{"compound": "HfSn3S7Se", "space_group": "P3m1", "method": "PET-MAD-S 1.6+D3(BJ) (machine-learned potential)", "elastic stiffness coefficient c44 [GPa]": 8.46, "Poisson's ratio (Voigt–Reuss–Hill average)": 0.258}
{"compound": "CrFe2Al", "space_group": "Fm-3m", "experiment": "saturation moment per atom 0.3952 μB (2 K, SQUID)", "method": "DFT (PBEsol)", "magnetic moment per atom [μB per atom]": 0.23}
{"compound": "Li2SiO3", "space_group": "Cmc21", "method": "DFT-LDA", "remark": "without LO-TO splitting", "highest Γ-point phonon frequency [1/cm]": 1031}
{"compound": "Sn", "space_group": "P6/mmm", "experiment": "Sn (I41/amd): volume 27.06 Å³/atom (298 K, diffraction)", "method": "RPBE+D3", "volume per atom [Å3/atom]": 28.1}
{"compound": "SnSi7C8", "space_group": "R3m", "method": "DFT (PBE)", "remark": "doubtful: the gap is so narrow that the bands may be inverted", "effective mass of electrons [m₀]": 0.31}
{"compound": "zirconium dioxide", "space_group": "Pa-3", "system": "under an applied pressure of 8 GPa", "experiment": "ZrO2 (monoclinic, P21/c) at ambient pressure: density 5.89 g/cm³ (298 K)", "method": "DFT (PBE)", "unit cell dimension a [angstrom]": 5.168, "ρ_calc [g/cc]": 5.929, "average distance from each atom to its closest neighbor [angstrom]": 2.112, "average distance from the Zr site to its 6 nearest neighbors [angstrom]": 2.112}
{"compound": "Zr2HfC3", "space_group": "I4/mmm", "method": "DFT (PBE)", "ρ_calc [g/cc]": 8.523, "average distance from each atom to its closest neighbor [angstrom]": 2.334, "unit cell dimension a [angstrom]": 3.316, "lattice constant c [angstrom]": 14.07, "average distance from the Hf site to its 6 nearest neighbors [angstrom]": 2.340}
{"compound": "Cd2SSe", "space_group": "Cm", "system": "Cm order with 56% unlike pairs", "method": "DFT (PBE)", "formation energy from the elements [eV per atom]": -0.62}
{"compound": "SrNbPS6", "space_group": "P312", "method": "DFT-LDA", "volume per atom [Å3/atom]": 22.1}
{"compound": "Mg2PBr", "space_group": "R3m", "system": "-2% equibiaxial strain in (11-20)", "method": "HSE06@PBE", "calculated lowest direct band-gap energy E_dir [eV]": 1.079}
{"compound": "SnGeSeTe", "space_group": "R3m", "system": "+2.25% [0001]/[1-100] shear strain", "method": "DFT (PBEsol)", "remark": "doubtful: the gap is so narrow that the bands may be inverted", "effective mass of electrons [m₀]": 0.21}
{"compound": "Al4PAs3", "space_group": "P3m1", "method": "DFT-LDA", "harmonic average of the effective mass of holes over crystal directions [m₀]": 0.281, "Hill-averaged shear modulus G_H [GPa]": 42.90, "VRH Young's modulus [GPa]": 108.7, "elastic stiffness coefficient c11 [GPa]": 141.2, "elastic stiffness coefficient c12 [GPa]": 52.61}
{"compound": "BiSbTe3", "space_group": "Cm", "system": "under an applied pressure of 1 GPa", "method": "PBE+D3(BJ)", "unit cell dimension a [angstrom]": 15.27, "cell parameter along the b axis [angstrom]": 4.252, "lattice constant c [angstrom]": 9.521, "ρ_calc [g/cc]": 7.684, "average distance from each atom to its closest neighbor [angstrom]": 2.942, "smallest first-neighbour distance of antimony [angstrom]": 2.880}
{"compound": "GaAl5P3Sb3", "space_group": "Cm", "system": "-1% uniaxial strain along [010]", "method": "DFT-LDA", "volume per atom [Å3/atom]": 24.0}
{"compound": "hexagonal BTO", "space_group": "P63/mmc", "system": "-2% strain applied along the [1-100] axis", "experiment": "unstrained BaTiO3 (tetragonal, P4mm): smallest direct gap 3.05 eV (single crystal, 298 K, from k^2 extrapolation, optical absorption edge)", "method": "DFT (r2SCAN)", "calculated lowest direct band-gap energy E_dir [eV]": 2.281}
{"compound": "Rb2CoNiF6", "space_group": "P4/mmm", "method": "DFT (r2SCAN)", "magnetic moment per atom [μB per atom]": 0.00}
{"compound": "face-centered cubic gold", "experiment": "bulk modulus 165 GPa (typical value)", "method": "DFT (PBEsol)", "incompressibility [GPa]": 174}
{"compound": "PbFe2ZrO6", "space_group": "R3", "system": "-1% strain applied along the [0001] axis", "method": "DFT (PBE)", "magnetic moment per atom [μB per atom]": 0.00}
{"compound": "FeAsS", "space_group": "P21/c", "method": "DFT (r2SCAN)", "remark": "doubtful", "effective mass of electrons [m₀]": 2.68}
{"compound": "CoPtAgAl", "space_group": "F-43m", "method": "revPBE", "remark": "doubtful", "average DOS within approximately ±0.2 eV of the Fermi level [states/eV per atom]": 0.970, "maximum site-projected spin moment [μ_B]": 1.423}
{"compound": "boron nitride", "space_group": "Fmm2", "method": "DFT-LDA", "remark": "doubtful: it includes the strain energy of another functional's geometry", "energy difference ΔE with respect to the P63/mmc phase [meV atom⁻¹]": 0.15}
{"compound": "SnBiSbS4", "system": "sheet", "method": "DFT (PBE)", "calculated lowest direct band-gap energy E_dir [eV]": 0.870}
{"compound": "Cr", "space_group": "Im-3m", "experiment": "volume 11.99 Å³/atom (diffraction)", "method": "DFT (PBE)", "volume per atom [Å3/atom]": 11.5}
{"compound": "LaNi4Cu", "space_group": "P-6m2", "system": "+1% uniaxial strain along [0001]", "method": "DFT (PBEsol)", "unit cell dimension a [angstrom]": 4.937, "lattice constant c [angstrom]": 3.968, "ρ_calc [g/cc]": 8.667, "average distance from each atom to its closest neighbor [angstrom]": 2.508, "smallest first-neighbour distance of nickel [angstrom]": 2.438, "maximum distance from Ni to its first-shell neighbors [angstrom]": 2.484}